Calculated properties

Compound & Symmetry & Case & Method & Result & measured \\
\hline
monoclinic GaAlB4N6 & Cm, No. 8 & neutral N monovacancy (V_N) (site 4 of 6), 36 atoms/cell & LDA & calculated largest spacing between adjacent energy levels near the Fermi level 1.708 eV; calculated occupied-unoccupied gap 0.000 eV & - \\
SnSi2Ge3 & Cm & - & PBEsol & mean atomic volume 24 Å³/atom & - \\
trigonal GeSi2 & P3m1, No. 156 & - & PET-OMat-S (machine-learned potential) & E_f 0.0 eV per atom & - \\
rhombohedral FeScO3 & R32, No. 155 & neutral Sc monovacancy (V_Sc), 40 atoms/cell & r2SCAN & total spin magnetic moment of the cell 3 Bohr magnetons; maximum site-projected spin moment 3.799 Bohr magnetons & - \\
trigonal SrCaCu2Sb2 & P-3m1, No. 164 & Pb replacing Cu (Pb_Cu), substitution level 1/8 & PBEsol & density of states within about 0.4 eV of the Fermi energy 0.211 states/eV per atom & - \\
omega-phase Ti(0001) & - & 9.3 Å thin film & PBEsol & work function 3.4 eV & Ti (P63/mmc): work function 4.45 eV ((0001) face) \\
monoclinic Ga5P4As(010) & Cm, No. 8 & 3.9 Å thin film & MACE-MPA-0+D3(BJ) (machine-learned potential) & surface energy σ 0.9 J/m2 & - \\
rhombohedral MgGeN2 & R-3m, No. 166 & neutral Mg monovacancy (V_Mg), 28 atoms/cell & rSCAN & total spin magnetic moment of the cell 2 Bohr magnetons; maximum site-projected spin moment 0.163 Bohr magnetons & - \\